At the DFT-HSE06 level, monoclinic In4As3P in Cm, No. 8 shows a calculated band gap of 0.64 eV.
At the PET-MAD-S 1.6+D3(BJ) (machine-learned potential) level, monoclinic CaSbS2Br in C2/m, No. 12 (remark: without LO-TO splitting) shows a highest zone-center phonon frequency of 317 cm-1.
At the PBEsol+DMFT level, tetragonal In3Al3Fe4Mn2 in I4/mmm, No. 139 shows a largest lasting moment of a d shell in the paramagnet of 2.707 μB and a largest instantaneous moment of a d shell of 3.059 μB.
At the PET-OMat-S (machine-learned potential) level, tetragonal Nb3Zr4 in I4/mmm, No. 139 shows a formation energy of 0.11 eV/atom.
According to DFT-PBEsol, orthorhombic AuRbCs3Br3 in Amm2, No. 38 has a mean electronic relative permittivity of 2.911 and a long-wavelength refractive index (mean over directions) of 1.706.
At the HISS level, tetragonal NiRh2LaB in P4/mmm, No. 123 shows a density of states within about 0.4 eV of the Fermi level of 0.160 states/eV per atom and a highest zone-centre vibration of the computed cell of 602.6 cm⁻¹.
At the r²SCAN+SOC level, hexagonal ScCsO2 in P6_3/mmc, No. 194 shows a mean electron effective mass of 0.43 m_e.
At the r²SCAN+rVV10 level, monoclinic Pt4Si3Ge in Pm, No. 6 (-2% uniaxial deformation along [001]) shows a density of states within about 0.2 eV of the Fermi level of 0.218 states/eV per atom, an energy relative to the unstrained cell of 3.718 meV/atom and a uniaxial stress, positive in tension of -3.916 GPa.
At the optB86b-vdW level, rock-salt HfN in Fm-3m (+3.6% shear strain between [110] and [001]) shows a density of states within about 0.2 eV of the Fermi level of 0.300 states/eV per atom, a mean Fermi velocity of 10.78 10⁵ m/s, a Drude plasma energy (mean over directions) of 9.128 eV, a resistivity times mean free path, ρλ (mean over directions) of 6.708 10⁻¹⁶ Ω m², an energy relative to the unstrained cell of 5.039 meV/atom and a shear stress of 3.954 GPa. In the lab, HfN (Fm-3m) shows a plasma energy of 8.01 eV (film, 295 K, Drude-Lorentz fit to published optical spectra).
According to GW (G0W0@HSE06), BN in Fmm2 (+4.5% shear strain between [100] and [010]) has a calculated band gap of 5.44 eV. In the lab, unstrained BN (hexagonal, P63/mmc) shows a band gap of 5.9 eV (direct).
According to r²SCAN+D3(BJ)-ATM, monoclinic Al2CaSrSi2O8F2 in C2, No. 5 has a static dielectric constant of 9.0.
At the DFT-r2SCAN level, rhombohedral BiZn3Ca3Sb2H3 in R3, No. 146 shows a formation energy of -0.60 eV/atom.
According to PET-OMat-S (machine-learned potential), cubic RuMn3 in Pm-3m, No. 221 has a longitudinal speed of sound in a polycrystal of 4.982 km/s, a transverse speed of sound in a polycrystal of 2.732 km/s and an elastic Debye temperature of 393.5 K.
At the DFT-HSE06 level, cubic CuI in F-43m, No. 216 (constrained to the CuAt lattice) shows a mean distance to the nearest neighbour of 2.731 Å and a mean distance from the I site to its 4 nearest neighbours of 2.731 Å.
According to HISS+SOC, tetragonal NbSbP2O10 in P4mm, No. 99 (+1.6% (001) biaxial strain) has a calculated band gap of 3.99 eV.
At the DFT-HSE06 level, trigonal TiLiTe2 in P-3m1, No. 164 (constrained to the LiScTe2 lattice) shows a largest spin moment on one atom of 0.996 μB.
According to PET-OMAD-S (machine-learned potential), rhombohedral SnCaO3 in R-3, No. 148 has a volume of 13.3 Å³/atom. When it is measured, the volume is 13.29 Å³/atom (diffraction).
According to mBJ, brownmillerite In2Sr2O5 in Ima2, No. 46 (+1% uniaxial deformation along [001]) has a calculated band gap of 2.73 eV.
According to DFT-r2SCAN, tetragonal Sn2CdBeAs4 in I-42m, No. 121 has a calculated band gap of 0.30 eV.
At the DFT-HSE06 level, tetragonal InZnZrHf in I4/mmm, No. 139 shows a density of states within about 0.2 eV of the Fermi level of 0.650 states/eV per atom.
According to mTASK, KIrF6 in R-3m has a largest spin moment on one atom of 1.431 μB.
At the WC level, rhombohedral PbSrNa2I6 in R3, No. 146 (remark: doubtful) shows a mean electron effective mass of 1.19 m_e.
According to DFT-HSE06, W in Im-3m (+1% uniaxial strain along [111]) has a density of states within about 0.2 eV of the Fermi level of 0.300 states/eV per atom and a mean Fermi velocity of 9.679 10⁵ m/s.
According to vdW-DF-cx, orthorhombic GeSiO4 in Cmmm, No. 65 (strained +1.5% in shear between [001] and [100]) has an energy relative to the unstrained cell of 1.270 meV/atom and a shear stress of 3.086 GPa.
At the HSE06+D3(BJ) level, trigonal PtSnZrS6 in P3m1, No. 156 shows a formation energy of -0.98 eV/atom.
According to PET-OMat-S (machine-learned potential), Y2LaNi in P4mm has a bulk modulus of 43 GPa.
According to DFT-PBEsol, Mo2P3 in P-6m2 has a density of states within about 0.2 eV of the Fermi level of 0.236 states/eV per atom, a Drude plasma energy (mean over directions) of 2.907 eV, a Drude plasma energy (in the basal plane) of 3.348 eV, a resistivity times mean free path, ρλ (mean over directions) of 27.36 10⁻¹⁶ Ω m² and a resistivity times mean free path, ρλ (in the basal plane) of 21.57 10⁻¹⁶ Ω m².
At the DFT-PBEsol level, orthorhombic MoLaN3 in Cmcm, No. 63 shows a volume of 14.8 Å³/atom.
According to DFT-r2SCAN, YZnGa in P63mc has a formation energy of -0.69 eV/atom.
According to B3LYP+SOC, monoclinic HfLi2RbCsSe4 in P2, No. 3 has a calculated band gap of 3.95 eV.
According to r²SCAN+D3(BJ), Zr3SSe5 in P3m1 (+1% biaxial strain in the (0001) plane) has a strain normal to the (0001) plane of -0.479 %.
At the DFT-r2SCAN level, post-perovskite MgSiO3 shows a volume of 8.1 Å³/atom. Experimentally, MgSiO3 (Pbca) has a volume of 10.41 Å³/atom (diffraction).